Computed values

Al1 Co1 Si1 in #139
functional: r2SCAN
formation energy: -0.4 eV/atom

Fe9 Ge3 O16 in #6
functional: r2SCAN
formation energy: -1.6 eV/atom

bismuth cobaltate in #62
functional: r²SCAN+U
density: 8.90 g/cm³
energy above competing phases: 102 meV/atom

Br3 Co1 Rb1 in #167, transition: Néel
functional: r²SCAN linear response, mean field
mean-field Néel temperature by linear response: 407 K

Ag1 Bi1 Se4 Sn2 in #12
functional: r²SCAN+rVV10
magnetic moment: 0.0 μB/atom

Au1 Cl6 Y1 in #5
functional: r2SCAN
volume: 31 Å³/atom

Ag1 Cs1 Pt1 in #123
functional: r2SCAN
volume: 38 Å³/atom

Ag1 Hg2 I5 Xe2 in #1
functional: HSE06
calculated least direct gap: 2.38 eV

Fe1 H1 Mn1 O4 in #4
functional: r²SCAN+U
largest altermagnetic splitting: 0.42 eV
mean altermagnetic splitting: 0.091 eV
lead of the best altermagnetic order over the best other: 13.3 meV per magnetic atom

C2 Na2 O5 in #4
functional: r2SCAN
formation energy: -1.7 eV/atom

O3 Sb1 Tl1 in #148
functional: rev-vdW-DF2
calculated least direct gap: 2.47 eV

Ga2 Pt1 Y1 in #194
functional: r2SCAN
volume: 19 Å³/atom

2H-CuFeO2 in P63/mmc
functional: PBE
calculated band gap: 0.3 eV
experimental value: CuFeO2 (delafossite, R-3m): band gap = 1.5 eV

K1 O5 Ta1 Ti1 in #11
functional: r2SCAN
bulk modulus: 70 GPa

Ir1 Sn1 in #12
functional: PBE
volume: 19 Å³/atom
experimental value: Ir1 Sn1 (P63/mmc): volume = 19.05 Å³/atom (diffraction)

Br7 La8 Ni4 in #12
functional: r2SCAN
remark: the magnetic order is undecided
magnetic moment: 0.0 μB/atom

Be2 H5 K1 in #5
functional: DD-RSH-CAM
calculated band gap: 7.9 eV

Br4 Se1 Ti2 in #44
functional: r²SCAN+U+rVV10
volume: 26 Å³/atom

Nb2 O12 Pu5 in #12
functional: r2SCAN
formation energy: -3.3 eV/atom

Fe1 Si1 Ti1 in #62
functional: r2SCAN
density: 5.60 g/cm³
energy above competing phases: 50 meV/atom
cohesive energy: 5.27 eV/atom
states at Fermi level: 0.14 per eV per atom
experimental value: Fe1 Si1 Ti1 (ordered Fe2P-type superstructure, orthorhombic, Ima2): density = 5.51 g/cm³ (X-ray density)

Cs2 Hg3 Te4 in #72
functional: PBE
magnetic moment: 0.0 μB/atom

Al1 Cd1 In1 Te4 in #156
functional: HSE06
calculated band gap: 0.7 eV

B1 N1 V3 in #63
functional: r2SCAN
formation energy: -1.0 eV/atom

B1 Mg1 Ni1 in #180
functional: r2SCAN
volume: 11 Å³/atom